When Ga₅P₃Sb₂ [R3m, No. 160] is calculated with PET-MAD-S 1.6+D3(BJ) (machine-learned potential), the bulk modulus is 67 GPa.
When GaS (gallium(II) sulfide) [P6̄m2, No. 187] (ε_biax = +1.5% in the (0001) plane) is calculated with PBE+D3(BJ) (remark: doubtful), the static dielectric constant is 9.2. In experiments on unstrained GaS (P63/mmc), the static permittivity is 8.63 (average over crystal directions).
We ran rev-vdW-DF2 on ZrPtS₄ (zirconium platinum sulfide) [P2/m, No. 10] (ε_biax = -2% in the (100) plane) and found that its volume is 19.8 Å³ per atom.
When ScGaAl2N4 [Pm] is calculated with GGA-PBEsol, the shortest distance from Sc to its first shell of neighbours is 2.022 Å and the longest distance from Sc to its first shell of neighbours is 2.125 Å.
We ran r²SCAN on Sc4YN5 [Immm] (remark: doubtful) and found that its electron effective mass is 0.23 electron masses.
We ran SCAN on ZrTiN₂ (zirconium titanium nitride) [P6̄m2, No. 187] (initial structure: P3m1) and found that its density of states within about 0.2 eV of the Fermi level is 0.277 states/eV per atom and its energy relative to the P-6m2 structure is 0.00 meV/atom.
When SnGe₂Te₃ [I4/mmm, No. 139] is calculated with PET-OMat-S (machine-learned potential), the volume is 29.1 Å³ per atom.
We ran GGA-PBEsol on Ag3Cu2NiSn2 [Pm] and found that its shortest distance from Ni to its first shell of neighbours is 2.620 Å and its longest distance from Ni to its first shell of neighbours is 3.020 Å.
When BiSbSe3 [Cm] is calculated with PBE+D3(BJ) (remark: doubtful: the gap is so narrow that the bands may be inverted), the electron effective mass is 0.14 electron masses.
We ran SevenNet-l3i5+D3(BJ) (machine-learned potential) on defect chalcopyrite cadmium indium telluride [I4̄, No. 82] and found that its volume is 34.7 Å³ per atom. Experimentally, it has a volume of 34.10 Å³/atom (diffraction).
We ran GGA-PBEsol on Ga2TeS [R-3m] and found that its calculated band gap is 0.00 eV.
We ran rev-vdW-DF2 on intermetallic TaW₂ [P3̄m1, No. 164] and found that its density of states within about 0.2 eV of the Fermi level is 0.432 states/eV per atom and its mean Fermi velocity is 7.905 10⁵ m/s.
When In₂GaAl₂P₅ (indium gallium aluminum phosphide) [R3m, No. 160] (ε_biax = +0.5% in the (101̄0) plane) is calculated with PET-MAD-S 1.6+D3(BJ) (machine-learned potential), the volume is 22.3 Å³ per atom.
When MoMnN (molybdenum manganese nitride) [Fdd2, No. 43] is calculated with GGA-PBE, the density is 8.256 g/cm³ and the mean distance to the nearest neighbour is 2.051 Å.
We ran r²SCAN on TaNiSi (tantalum nickel silicide) [F4̄3m, No. 216] and found that its density of states within about 0.2 eV of the Fermi level is 0.667 states/eV per atom and its mean Fermi velocity is 4.117 10⁵ m/s.
When Ta [Im-3m] (at 6 GPa) is calculated with GGA-PBE, the volume is 17.8 Å³ per atom. In the lab, Ta (Im-3m) at ambient pressure shows a volume of 18.06 Å³/atom (diffraction).
When Hf₃ZrS₈ (hafnium zirconium sulfide) [P4̄m2, No. 115] is calculated with GGA-PBEsol, the calculated smallest direct gap is 0.628 eV.
When ZrCo₆Si₆ (zirconium cobalt silicide) [P6/mmm, No. 191] is calculated with BLYP, the volume is 12.7 Å³ per atom.
When Be₂Li₂GeS [P4mm, No. 99] is calculated with SevenNet-0 (machine-learned potential) (remark: without LO-TO splitting), the highest zone-center phonon is 401 cm⁻¹.
When LiAlI4 [P-4m2] is calculated with PBE+D3(BJ), the lattice constant a is 4.490 Å, the lattice constant c is 9.889 Å, the density is 4.511 g/cm³ and the mean distance to the nearest neighbour is 2.692 Å.
When GaIn₅N₆ (gallium indium nitride) [Amm2, No. 38] is calculated with r²SCAN, the density is 7.063 g/cm³, the mean distance to the nearest neighbour is 2.100 Å, the lattice constant a is 4.850 Å, the lattice constant b is 3.674 Å, the lattice constant c is 19.21 Å and the mean distance from the In site to its 5 nearest neighbours is 2.260 Å.
We ran DFT-LDA on WMo₃Si₈ (tungsten molybdenum silicide) [C2/m, No. 12] and found that its density of states within about 0.4 eV of the Fermi level is 0.123 states/eV per atom.
We ran Stillinger-Weber (force field) on Zn4SeTe3 [I-42m] (remark: without LO-TO splitting) and found that its highest zone-center phonon is 305 cm⁻¹.
When rock salt zinc oxide is calculated with HSE06@PBE, the calculated smallest direct gap is 3.771 eV. When ZnO (P63mc) is measured, the band gap is 3.4 eV (0 K).